Computed values

With DFT-PBEsol, we obtain for VSi<sub>2</sub> [#70] a bulk modulus of 186 GPa. When VSi2 (P6222) is measured, the bulk modulus is 167.2 GPa (single crystal, Hill average of measured single-crystal elastic constants).
With DFT-PBEsol, we obtain for CaTiTa<sub>3</sub>V<sub>2</sub>Co<sub>2</sub>Ru<sub>4</sub>Sb<sub>7</sub> [#160] a bulk modulus of 133 GPa.
With DFT-r2SCAN, we obtain for BaGe<sub>3</sub> [#194] a bulk modulus of 36 GPa.
With DFT-r2SCAN, we obtain for CuGaS<sub>2</sub> [#33] a bulk modulus of 85 GPa. When CuGaS2 (chalcopyrite, I-42d) is measured, the bulk modulus is 96 GPa.
With DFT-PBEsol, we obtain for Ca<sub>2</sub>Th<sub>4</sub>P<sub>5</sub> [#164] a bulk modulus of 60 GPa.
Calculations on Na<sub>3</sub>Al<sub>3</sub>W<sub>2</sub>O<sub>12</sub> [#230] with DFT-r2SCAN yield a bulk modulus of 118 GPa.
Calculations on LiScIrSb [#216] with DFT-r2SCAN yield a bulk modulus of 131 GPa.
With r²SCAN+rVV10, we obtain for RuInGa<sub>2</sub> [#31] a bulk modulus of 116 GPa.
Calculations on RuAs<sub>4</sub> [#2] with r²SCAN+rVV10 yield a bulk modulus of 122 GPa.
With DFT-r2SCAN, we obtain for CuMoO<sub>2</sub> [#166] a bulk modulus of 215 GPa.
With DFT-r2SCAN, we obtain for Li2TiS3 [C2/m] a bulk modulus of 54 GPa.
Calculations on Au4SiSe4 [I-42m] with r²SCAN+rVV10 yield a bulk modulus of 36 GPa.
With r²SCAN+rVV10, we obtain for Be<sub>2</sub>TeSe [#115] a bulk modulus of 69 GPa.
Calculations on OsGe<sub>2</sub> [#12] with DFT-r2SCAN yield a bulk modulus of 181 GPa.
Calculations on Sc3CS2 [C2/m] with DFT-r2SCAN yield a bulk modulus of 120 GPa.
Calculations on Tl8YBi7O16 [P2] with DFT-r2SCAN yield a bulk modulus of 18 GPa.
With r²SCAN+rVV10, we obtain for Cu<sub>3</sub>ZrTeI<sub>5</sub> [#144] a bulk modulus of 21 GPa.
Calculations on Li<sub>2</sub>BaY<sub>4</sub>Te<sub>6</sub> [#156] with DFT-r2SCAN yield a bulk modulus of 47 GPa.
With DFT-r2SCAN, we obtain for GdYH<sub>2</sub>O<sub>2</sub> [#115] a bulk modulus of 130 GPa.
Calculations on GeTe [#62] with r²SCAN+rVV10 yield a bulk modulus of 25 GPa. Experimentally, GeTe (rhombohedral, R3m) has a bulk modulus of 38.7 GPa (ceramic, 300 K, derived from ultrasonic sound velocities).
Calculations on MgRhBi [#139] with r²SCAN+rVV10 yield a bulk modulus of 75 GPa.
Calculations on SrSbSe<sub>2</sub>F [#29] with r²SCAN+rVV10 yield a bulk modulus of 28 GPa.
Calculations on TiFe<sub>2</sub>BeSi<sub>2</sub> [#12] with DFT-r2SCAN yield a bulk modulus of 147 GPa.
With DFT-r2SCAN, we obtain for Ca2GaAlO5 [Ima2] a bulk modulus of 148 GPa.
With r²SCAN+rVV10, we obtain for LiInF<sub>2</sub> [#140] a bulk modulus of 66 GPa.
Calculations on KMgPO<sub>4</sub>·H<sub>2</sub>O [#7] with DFT-r2SCAN yield a bulk modulus of 53 GPa.
With r²SCAN+rVV10, we obtain for Ba<sub>2</sub>AgAs [#225] a bulk modulus of 37 GPa.
Calculations on HfTiAl<sub>5</sub>Si [#25] with DFT-r2SCAN yield a bulk modulus of 120 GPa.
Calculations on Cs2GeICl3 [Pnma] with DFT-r2SCAN yield a bulk modulus of 11 GPa.
Calculations on Li2CuH3 [Immm] with DFT-r2SCAN yield a bulk modulus of 46 GPa.
With DFT-r2SCAN, we obtain for HfTaW<sub>3</sub>C<sub>2</sub> [#107] a bulk modulus of 288 GPa.
Calculations on MnGa<sub>2</sub>GeN<sub>4</sub> [#121] with r²SCAN+rVV10 yield a bulk modulus of 187 GPa.